First-principles data

When monoclinic CoC2N2H8(C2O4) (C2/m) is calculated with r2SCAN+rVV10, the density is 2.14 g/cm^3 and the cohesive energy of the solid is 4.58 eV atom⁻¹.
We ran r2SCAN+rVV10 on rhombohedral AgBr3Sn (R3c) and found that its magnetic moment is 0.0 μB/atom.
We ran DFT (r2SCAN) on monoclinic BCl3Eu3N2 (C2) and found that its highest magnetic moment on any atom is 6.71 μ_B, its μ0M is 1.20 T and its energy gain of the FM state over the most stable alternative spin configuration is 9 meV per magnetic atom.
When orthorhombic As2K2Pt (Cmcm) is calculated with r2SCAN+rVV10, the calculated direct gap Eg^dir is 0.33 eV.
When orthorhombic BaCsInTe3 (Cmcm) is calculated with DFT (r2SCAN), the V/N is 46 Å3/atom.
When monoclinic B2IrOsYb (C2/c) is calculated with DFT (r2SCAN), the formation enthalpy is -0.6 eV atom⁻¹.
We ran DFT (r2SCAN) on half-Heusler LiMgP (F-43m) and found that its V/N is 18 Å3/atom.
When orthorhombic CoF3 (Pnma) (element: Co) is calculated with PBEsol+U+V (U and V by linear response), the largest magnetic moment on any atom calculated with PBEsol+U+V is 3.04 μ_B.
We ran DFT (r2SCAN) on orthorhombic CoHO2 (Pmn2_1) and found that its V/N is 7 Å3/atom. Experiment gives CoHO2 (P63/mmc) a volume of 7.77 Å³/atom (diffraction).
When monoclinic BiGaO3 (Cm) is calculated with r2SCAN with spin-orbit coupling, the valence-band-edge spin splitting calculated with r²SCAN is 20 meV, the Rashba parameter at the VBM (r2SCAN) is 0.37 eV Å, the proportion of spin along one axis at the top of the valence band (r2SCAN meta-GGA) is 75 %, the overall single-axis fraction of the VBM spin texture (r2SCAN) is 64 % and the r2SCAN spin splitting at the conduction band minimum is 15 meV.
When Pb2SI2 (P-4m2) is calculated with r2SCAN+rVV10, the magnetic moment is 0.0 μB/atom.
We ran DFT (r2SCAN) on tetragonal GaGePdRhU (P4/nmm) and found that its density is 10.77 g/cm^3, its ΔE vs. competing phases is 19 meV/atom, its cohesive energy of the solid is 5.03 eV atom⁻¹ and its density of states at the Fermi level is 0.83 per eV per atom.
When Cs2GeBr4 (I4/mmm) is calculated with hybrid DFT (HSE06), the calculated direct gap Eg^dir is 1.79 eV.
We ran r2SCAN+U on monoclinic CrO3Rb2 (C2/c) (remark: the magnetic order is undecided) and found that its highest magnetic moment on any atom is 1.58 μ_B, its μ0M is 0.23 T and its energy gain of the FM state over the most stable alternative spin configuration is 0.0 meV per magnetic atom.
We ran DFT (PBE) on orthorhombic O3SiSr (P2_12_12_1) and found that its magnetic moment is 0.0 μB/atom.
When rhombohedral AuP2Rb5 (R-3m) is calculated with r2SCAN+rVV10, the formation enthalpy is -0.5 eV atom⁻¹.
When cubic BaH3Na (Pm-3m) is calculated with hybrid DFT (HSE06), the calculated direct gap Eg^dir is 3.70 eV.
We ran r2SCAN+rVV10 on orthorhombic AlBa3IS4 (Ima2) and found that its density is 4.24 g/cm^3 and its cohesive energy of the solid is 4.74 eV atom⁻¹.
When monoclinic HMn2O4 (P2_1) is calculated with r2SCAN+U, the density is 4.73 g/cm^3, the ΔE vs. competing phases is 34 meV/atom and the density of states at the Fermi level is 0.14 per eV per atom.
We ran DFT (r2SCAN) on hexagonal CoNiP (P-62m) and found that its formation enthalpy is -0.4 eV atom⁻¹.
When cubic CsLiS (P2_13) is calculated with r2SCANh, the calculated direct gap Eg^dir is 4.27 eV, the density is 3.53 g/cm^3 and the ΔE vs. competing phases is 35 meV/atom.
We ran DFT (r2SCAN) on Ra3BaO4 (P-6m2) and found that its ε_inf is 4.12, its min. optical phonon freq. (Γ point) is 31 cm-1 and its highest Γ-point phonon frequency including LO–TO splitting is 400 cm-1.
We ran DFT (r2SCAN) on monoclinic BNaS4Ta3 (Pm) and found that its formation enthalpy is -1.2 eV atom⁻¹.
When orthorhombic Bi2O5Te (Cmc2_1) is calculated with r2SCAN+D3, the density is 8.16 g/cm^3 and the ΔE vs. competing phases is 45 meV/atom. Experiment gives Bi2O5Te (smirnite, Aem2) a density of 7.78 g/cm³ (specific gravity).